Calculated properties

Formula, Space group, Case, experimental value, Method, Remark, Result
Nb2CSi, "P-6m2, no. 187", -, -, DFT (r2SCAN), -, DOS within ~0.2 eV of EF 0.391 states/eV per atom; Fermi velocity averaged over the Fermi surface 3.115 10⁵ m/s; G_Hill 73.37 GPa; isotropic Young's modulus in the Voigt–Reuss–Hill (VRH) scheme 197.1 GPa; elastic tensor component C11 272.6 GPa; elastic tensor component C12 218.1 GPa
rock-salt InTe, -, (111) in-plane biaxial strain of -3%, -, DFT (r2SCAN), -, intrinsic resistivity at 300 K 21.8 micro-ohm cm
Mo2CSi, "P-6m2, no. 187", -, -, DFT-PBE, -, ΔEf -0.12 eV per atom
A15 V3Au, Pm-3n, -, V3Au (Pm-3m): volume = 15.57 Å³/atom (diffraction), r2SCAN+SOC, -, volume per atom 14.1 Å³ per atom
calcite-type ScBO3, "R-3c, no. 167", -, bulk modulus = 166 GPa (synchrotron powder XRD in a diamond anvil cell at room temperature), DFT-PBEsol, -, bulk modulus B 172 GPa
GeSi5, "I-4m2, no. 119", -, -, DFT (LDA), -, ΔEf 0.01 eV per atom
CsCl, "R-3m, no. 166", -, CsCl (Pm-3m): band gap = 8.3 eV, DFT-PBEsol, -, calculated VBM–CBM gap 5.22 eV
AlBP2, P-4m2, "-2.25% biaxial strain in the (110) plane, other dimensions held", -, DFT (LDA), -, E_strained − E_unstrained 14.61 meV/atom; average in-plane stress (tensile positive) -7.087 GPa
body-centered cubic K, -, uniaxial strain ∥ [110]: +2%, "unstrained K (bcc, Im-3m): plasma energy = 3.72 eV (optical)", DFT (r2SCAN), -, DOS within ~0.2 eV of EF 0.703 states/eV per atom; Fermi velocity averaged over the Fermi surface 8.962 10⁵ m/s; free-carrier plasma energy averaged over all directions 4.248 eV; direction-averaged resistivity scaling figure of merit (ρ0λ) 22.86 10⁻¹⁶ Ω m²; E_strained − E_unstrained -0.371 meV/atom; uniaxial normal stress (compression negative) 0.011 GPa
B2NP, "Cm, no. 8", uniaxial strain ∥ [010]: -0.75%, -, r2SCAN+D3(BJ), -, a-axis lattice constant 5.747 Å; unit-cell parameter b 2.737 Å; unit-cell parameter c 4.955 Å; density 2.897 g/cm^3; average nearest-neighbor distance ⟨dNN⟩ 1.607 Å; minimum distance from N to its nearest neighbors 1.506 Å
tetragonal YC2, -, under 6 GPa pressure, YC2 (I4/mmm) at ambient pressure: volume = 13.95 Å³/atom (diffraction), DFT-PBE, -, volume per atom 13.3 Å³ per atom
Ca2SeS, P4/mmm, -, -, DFT-PBE, -, volume per atom 25.2 Å³ per atom
Sc4CuAu3, "Im-3m, no. 229", -, -, PET-MAD-S 1.6 (machine-learned potential), -, ΘD (elastic) 262.3 K
full-Heusler TiRu2Al, -, -, -, DFT (r2SCAN), -, EPC constant λ 0.520; electron mean free path λ (300 K) 4.010 nm
half-Heusler MgPtSb, F-43m, -, -, PET-OMAD-S (machine-learned potential), without LO-TO splitting, highest Γ-point phonon frequency 239 cm^-1
BePd2, "I4/mmm, no. 139", -, -, DFT (LDA), -, ΔEf -0.52 eV per atom
Na2O, "Fm-3m, no. 225", under 15 GPa pressure, -, PET-OMAD-S (machine-learned potential), -, "lattice thermal conductivity at 300 K, averaged over x, y and z 27.07 W/m·K; average κL at 300 K (isotopically pure) 27.07 W/m·K"
Au2CuIn, "P3m1, no. 156", with the lattice vectors of Au2AgIn, -, DFT-PBEsol, -, Fermi velocity averaged over the Fermi surface 9.640 10⁵ m/s; free-carrier plasma energy averaged over all directions 6.651 eV; in-plane Drude plasma frequency 6.567 eV; c-axis Drude plasma frequency 6.818 eV; direction-averaged resistivity scaling figure of merit (ρ0λ) 11.83 10⁻¹⁶ Ω m²; ab-plane ρ × λ 11.48 10⁻¹⁶ Ω m²
CaYGeH, "P-6m2, no. 187", -, -, PET-OMAD-S (machine-learned potential), without LO-TO splitting, highest Γ-point phonon frequency 1209 cm^-1
hcp Ag, "P6_3/mmc, no. 194", hcp (A3) input geometry, volume = 17.81 Å³/atom (diffraction), MEAM (force field), -, volume per atom 16.9 Å³ per atom
α-LiAlO2, "R-3m, no. 166", -, "LiAlO2 (P41212): volume = 10.43 Å³/atom (345 K, diffraction)", DFT (r2SCAN), -, volume per atom 8.0 Å³ per atom
B2 MgAu, "Pm-3m, no. 221", uniaxial strain ∥ [001]: -1.6%, -, PET-OMat-S (machine-learned potential), -, E_strained − E_unstrained 0.758 meV/atom; uniaxial normal stress (compression negative) -0.857 GPa
zinc-blende AlAs, F-43m, at 2 GPa, AlAs (F-43m) at ambient pressure: volume = 22.67 Å³/atom (diffraction), PBE+rVV10L, -, volume per atom 22.7 Å³ per atom
GaBAs2, P-4m2, -2.4% biaxial strain in the (001) plane, -, DFT-PBEsol, -, G_Hill 68.80 GPa; isotropic Young's modulus in the Voigt–Reuss–Hill (VRH) scheme 171.0 GPa; elastic tensor component C11 223.6 GPa; elastic tensor component C12 34.83 GPa; elastic tensor component C13 68.00 GPa; elastic tensor component C33 207.6 GPa
Ta2CuAl, "P4/mmm, no. 123", -, -, DFT-PBEsol, without LO-TO splitting, highest Γ-point phonon frequency 309 cm^-1
Pt7Sb, Fm-3m, -, -, DFT-PBEsol, -, ΔEf -0.10 eV per atom
SrSi, "Cmcm, no. 63", -, -, DFT (LDA), -, DOS within ~0.2 eV of EF 0.390 states/eV per atom; Fermi velocity averaged over the Fermi surface 3.813 10⁵ m/s
Zn2STe, "P-4m2, no. 115", -, ZnS0.5Te0.5 (alloy): band gap = 2.36 eV, DFT-PBEsol, -, calculated VBM–CBM gap 0.87 eV
B1 SrS, -, (111) in-plane biaxial strain of +4.5%, unstrained SrS (Fm-3m): volume = 27.14 Å³/atom (diffraction), DFT (LDA), -, volume per atom 26.9 Å³ per atom
Ba2NCl, R-3m, -, -, DFT-PBEsol, without LO-TO splitting, highest Γ-point phonon frequency 360 cm^-1
rock-salt BaS, -, under 6 GPa pressure, BaS (Fm-3m) at ambient pressure: highest zone-centre phonon = 150 cm⁻¹ (infrared reflection TO mode), DFT-PBEsol, without LO-TO splitting, highest Γ-point phonon frequency 181 cm^-1
Sr2Si, "Pnma, no. 62", -, -, DFT-PBEsol, -, G_Hill 18.36 GPa; isotropic Young's modulus in the Voigt–Reuss–Hill (VRH) scheme 45.95 GPa; Poisson's ratio νH in the Hill approximation 0.251; longitudinal sound velocity vl (polycrystalline) 3.970 km s⁻¹; isotropic aggregate VS 2.289 km s⁻¹